Calculated properties

Sc2Ga2AlN5 [C2/m], neutral Al-on-Sc antisite, 30-atom cell | r²SCAN+D3(BJ) | calculated widest gap near the Fermi level: 2.267 eV | calculated gap between filled and empty levels: 2.267 eV
orthorhombic radium strontium sulfide RaSr₃S₄ [Cmmm], Y_Sr (site 2 of 2), doped with 8.33% yttrium | HSE06 | calculated widest gap near the Fermi level: 3.139 eV | calculated gap between filled and empty levels: 0.000 eV
rhombohedral magnesium cadmium zinc oxide MgCdZn₂O₄ [R3m], Sn_Cd, 1 out of 4 | HSE06 | calculated widest gap near the Fermi level: 1.584 eV | calculated gap between filled and empty levels: 1.584 eV
KBa2O6I [R-3], Sr substituting for K, 1 in 4 | LDA | calculated widest gap near the Fermi level: 2.331 eV | calculated gap between filled and empty levels: 0.000 eV
monoclinic W₂S₃Te [P2/m] | DD-r²SCANH | calculated widest gap near the Fermi level: 1.101 eV | calculated gap between filled and empty levels: 1.101 eV
monoclinic elemental iodine (I) [P2/c], Hᵢ⁰, supercell size: 32 atoms | MS1 | calculated widest gap near the Fermi level: 0.375 eV | calculated gap between filled and empty levels: 0.375 eV; vs experiment: undoped I (Cmce): band gap 1.3 eV
triclinic In₂Al₄As₃Sb₃ [P1], S_As (next to 3 Al and 1 In), 1 out of 6 | HSE06 | calculated widest gap near the Fermi level: 0.476 eV | calculated gap between filled and empty levels: 0.000 eV
monoclinic Pb₅SSe₃Te [Cm] | GW (G0W0@PBEsol) | calculated widest gap near the Fermi level: 0.631 eV | calculated gap between filled and empty levels: 0.631 eV
Bi2Se3O10 [C2/c], Si substituting for Se (3-fold site), 1 in 6 | DD-r²SCANH | calculated widest gap near the Fermi level: 6.179 eV | calculated gap between filled and empty levels: 6.179 eV
orthorhombic silver aluminium oxide (AgAlO₂) [Pna2₁], Fe_Al, 1 out of 8 | DD-r²SCANH | calculated widest gap near the Fermi level: 3.437 eV | calculated gap between filled and empty levels: 3.437 eV | net spin moment of the cell: 5 μB | largest spin moment on one atom: 4.066 μB; vs experiment: undoped AgAlO2 (Pna21): band gap 2.95 eV (powder)
orthorhombic barium titanium oxide, Lu_Ba, doped with 12.5% lutetium | r²SCAN+rVV10 | calculated widest gap near the Fermi level: 2.543 eV | calculated gap between filled and empty levels: 0.000 eV; vs experiment: BaTiO3 (P4mm): band gap 3.3 eV (n-type)
cubic BiK2Rb [Fm-3m], neutral Rb-on-K antisite, supercell size: 32 atoms | DD-r²SCANH | calculated widest gap near the Fermi level: 1.262 eV | calculated gap between filled and empty levels: 1.262 eV